[DFT (r2SCAN)] BaPbZr2O6 in Pmm2: volume = 14.8 Å³ per atom
[PET-MAD-S 1.6 (machine-learned potential)] La4N3F3 in P2/m, biaxially strained by -4.5% in the (001) plane, cell otherwise fixed: energy relative to the unstrained cell = 51.27 meV/atom, mean in-plane stress, positive in tension = -11.35 GPa
[PBE+D3] ZnIn2S4 in I-4: elastic constant C13 = 31.13 GPa, elastic constant C33 = 57.23 GPa, elastic constant C44 = 29.96 GPa, Poisson's ratio (Hill average) = 0.278, longitudinal speed of sound in a polycrystal = 4.043 km/s, transverse speed of sound in a polycrystal = 2.241 km/s
[DFT (PBEsol)] HfTi2VO8 in Pm, +1.6% axial strain in the [100] direction: net moment = 0.08 μB per atom
[DFT (r2SCAN)] rock-salt strontium monoselenide: volume = 30.9 Å³ per atom [lab value: volume = 30.23 Å³/atom (diffraction)]
[SevenNet-0 (machine-learned potential)] Ga6NP5 in C222 (remark: without LO-TO splitting): top optical phonon = 341 cm⁻¹
[DFT (PBE)] Ti4CN3 in Cmmm, +2.4% axial strain in the [001] direction: longest distance from N to its first shell of neighbours = 2.164 Å, mean transverse strain = -0.508 %
[vdW-DF-cx] BaSrFeBiO6 in F-43m, +1% uniaxial strain along [110] (remark: not the ground state): calculated band gap = 0.00 eV
[DFT (PBE)] Tb2Y4Ni2Ga in Immm: lattice constant a = 9.292 Å, lattice constant b = 9.628 Å, lattice constant c = 9.975 Å
[DFT (PBEsol)] CoNiCu in C2, (010) plane strained biaxially by -1.5%: net moment = 0.71 μB per atom
[r2SCANh] magnesium metastannate (MgSnO3) in P4mm: calculated band gap = 2.83 eV [lab value: MgSnO3 (phase not stated): optical gap = 3.38 eV (film, direct allowed, spray-deposited from 1:1 Mg:Sn solution, annealed at 500 C, Tauc plot)]
[DFT (PBEsol)] Pt2NiAg2Cu7 in Pmmm: lattice constant a = 3.614 Å, lattice constant b = 3.794 Å, lattice constant c = 11.20 Å, density = 11.99 g/cm³, mean distance to the nearest neighbour = 2.560 Å, shortest distance from Cu to its first shell of neighbours = 2.530 Å